BaNi₄InO₇ (F4̄3m, cubic), parallel (FM) spin order / DFT (PBEsol) / atomic volume: 12.5 A^3/atom
Cu₃TaS₃Te (R3m, rhombohedral) / MACE-MPA-0 (machine-learned potential) / atomic volume: 22.9 A^3/atom
C₃H₄I₂O₂ (P2₁/c, monoclinic), pressure: 1 GPa / HSE06+D3 / atomic volume: 15.4 A^3/atom; vs expt.: C3H4I2O2 (P21/c) at ambient pressure: volume = 16.35 Å³/atom (130 K, diffraction)
Ta5Ag3 (C2/m), -0.8% biaxial strain in the (010) plane / MACE-MPA-0 (machine-learned potential) / atomic volume: 17.6 A^3/atom
GeH₃Cl (Cmc2₁, orthorhombic), pressure: 1 GPa / r2SCAN+D3(BJ)-ATM / atomic volume: 14.6 A^3/atom
NaYSSe (R3m) / DFT (PBEsol) / atomic volume: 23.4 A^3/atom
ordered Pb₂SnS₁.₅Se₁.₅ (Cm, monoclinic) / DFT-LDA / atomic volume: 25.7 A^3/atom
Zn₃CdBi (P2₁/m, monoclinic) / BEEF-vdW / atomic volume: 21.5 A^3/atom
Pd₆AuAl₂ (Fmmm, orthorhombic) / r2SCAN meta-GGA / atomic volume: 14.9 A^3/atom
C₄H₂N₁₀O₇ (Pc, monoclinic) / rVV10 / atomic volume: 10.8 A^3/atom; vs expt.: volume = 10.80 Å³/atom (173 K, diffraction)
VMo₃ (Fm3̄m, cubic), pressure: 5 GPa / vdW-DF2 / atomic volume: 15.7 A^3/atom
LaInTeSe (Pm, monoclinic) / r2SCAN meta-GGA / atomic volume: 29.4 A^3/atom
In3S4 (Cmmm), -2% uniaxial strain along [010] / BEEF-vdW / atomic volume: 23.6 A^3/atom; vs expt.: unstrained In3S4 (Fd-3m): volume = 22.02 Å³/atom (diffraction)
Na4ZnBi2 (R-3m) / SOGGA / atomic volume: 32.9 A^3/atom
Mo₂Ni (I4/mcm, tetragonal), (001) biaxial strain, ε = +1.6% / r2SCAN meta-GGA / atomic volume: 14.2 A^3/atom
NiPdHg₂ (P4/mmm, tetragonal) / AM05 / atomic volume: 15.9 A^3/atom